Computed values

Q: What does HSE give for KTlBaZn$_{2}$Si$_{2}$Te$_{8}$ (P222)?
A: The calculated band gap E$_{g}$ is 1.75 eV.

Task: estimate the HSE result for CdGeAsP (I212121).
Answer: calculated band gap E$_{g}$ 1.05 eV

Task: estimate the HSE result for SrMgBiH (P4/nmm).
Answer: calculated band gap E$_{g}$ 0.89 eV

Q: What does r²SCAN+rVV10 give for Rb$_{6}$PdGe$_{4}$Cl$_{24}$ (C2/m)?
A: The calculated band gap E$_{g}$ is 1.73 eV.

Q: What does HSE give for Ca$_{2}$RuC$_{18}$H$_{18}$Br$_{6}$ (P$\bar{3}$)?
A: The calculated band gap E$_{g}$ is 2.16 eV.

Task: estimate the r²SCAN+rVV10 result for yttrium selenide (Y$_{3}$Se$_{4}$) (Cmmm).
Answer: calculated band gap E$_{g}$ 0.00 eV

Q: What does HSE give for Gd$_{2}$Po$_{2}$O$_{7}$ (Fd$\bar{3}$m)?
A: The calculated band gap E$_{g}$ is 2.40 eV.

Q: What does DD-RSH-CAM with spin-orbit coupling give for Ge2TeI2 (R-3m)?
A: The calculated band gap E$_{g}$ is 1.39 eV.

Q: What does HSE give for Ag$_{2}$BeSiO$_{4}$ (C222$_{1}$)?
A: The calculated band gap E$_{g}$ is 2.70 eV.

Task: estimate the G0W0 with spin-orbit coupling result for zirconium oxide (ZrO$_{2}$) (P4$_{2}$/nmc).
Answer: calculated band gap E$_{g}$ 6.06 eV
In experiments on it, the band gap is 5.8 eV (tetragonal).

Q: What does r²SCANh give for Ge$_{2}$Nb$_{4}$O$_{11}$S (Pc)?
A: The calculated band gap E$_{g}$ is 1.66 eV.

Q: What does TASK give for BC2N (R3m)?
A: The calculated band gap E$_{g}$ is 4.35 eV.
Experimentally, BC2N (phase not stated) has a band gap of 2.0 eV.

Q: What does HSE give for zinc aluminum bismuth telluride (ZnAlBiTe) (P3m1)?
A: The calculated band gap E$_{g}$ is 1.05 eV.

Task: estimate the r²SCAN+D4 result for platinum aluminum vanadium telluride (PtAl$_{2}$V$_{2}$Te$_{7}$) (P3m1).
Answer: calculated band gap E$_{g}$ 0.15 eV

Task: estimate the r²SCAN result for CeCmO$_{4}$ (P2$_{1}$/m).
Answer: calculated band gap E$_{g}$ 0.00 eV

Q: What does HSE give for platinum tin oxide (PtSnO$_{4}$) (P2/c)?
A: The calculated band gap E$_{g}$ is 2.29 eV.

Task: estimate the HSE result for Sr3Ca2LuAlSn5O18 (P21/m).
Answer: calculated band gap E$_{g}$ 4.19 eV

Q: What does HSE give for Hg$_{2}$GeTe$_{4}$ (I$\bar{4}$)?
A: The calculated band gap E$_{g}$ is 0.79 eV.
As measured, it has a band gap of 0.4 eV (polycrystal, Goldsmid-Sharp estimate from the measured Seebeck maximum).

Q: What does HSE give for potassium mercury aluminum telluride (KHg$_{2}$AlTe$_{4}$) (P3$_{1}$21)?
A: The calculated band gap E$_{g}$ is 1.79 eV.

Q: What does HSE give for magnesium cadmium oxide (Mg$_{2}$CdO$_{3}$) (P$\bar{3}$m1)?
A: The calculated band gap E$_{g}$ is 3.65 eV.

Task: estimate the DD-r²SCANH with spin-orbit coupling result for palladium oxide (PdO$_{2}$) (Fd$\bar{3}$m).
Answer: calculated band gap E$_{g}$ 2.99 eV

Q: What does HSE give for magnesium niobium oxide (MgNb$_{6}$O$_{16}$) (P1)?
A: The calculated band gap E$_{g}$ is 4.10 eV.

Q: What does HSE give for sodium gold oxide (NaAuO$_{2}$) (Cmcm)?
A: The calculated band gap E$_{g}$ is 2.80 eV.

Task: estimate the HSE result for Tl$_{2}$Ag$_{2}$HgZn$_{3}$As$_{4}$Se$_{12}$ (P1).
Answer: calculated band gap E$_{g}$ 2.16 eV

Task: estimate the HSE result for rubidium tin arsenide (Rb$_{2}$Sn$_{5}$As$_{6}$) (I$\bar{4}$3m).
Answer: calculated band gap E$_{g}$ 0.70 eV

Task: estimate the r²SCAN+rVV10 result for gallium aluminum antimonide (GaAl$_{4}$Sb$_{5}$) (Imm2).
Answer: calculated band gap E$_{g}$ 1.28 eV
As measured, Al0.8Ga0.2Sb (alloy, F-43m) has a band gap of 1.49 eV (300 K, cast ingot, p-type 8.6e17 to 2.8e18 cm-3, optical).

Q: What does r²SCAN+rVV10 give for MgCN2 (I-42d)?
A: The calculated band gap E$_{g}$ is 4.32 eV.

Q: What does HSE give for aluminum nitride (AlN)?
A: The calculated band gap E$_{g}$ is 5.62 eV.
Measurements on AlN (P63mc) find a band gap of 6.2 eV (2H, 300 K).

Task: estimate the HSE result for magnesium titanium oxide (MgTi$_{2}$O$_{5}$) (Cc).
Answer: calculated band gap E$_{g}$ 4.61 eV
Experimentally, MgTi2O5 (Cmcm) has a band gap of 3.6 eV (298 K).

Q: What does HSE give for Sc(C$_{2}$H$_{3}$O$_{2}$)(OCN)F (P1)?
A: The calculated band gap E$_{g}$ is 5.65 eV.

Task: estimate the HSE result for Mg$_{2}$Be$_{4}$CN$_{2}$F$_{2}$ (I4/mmm).
Answer: calculated band gap E$_{g}$ 0.00 eV

Task: estimate the HSE result for copper gold tantalum telluride (CuAu$_{2}$TaTe$_{4}$) (P$\bar{4}$2c).
Answer: calculated band gap E$_{g}$ 1.64 eV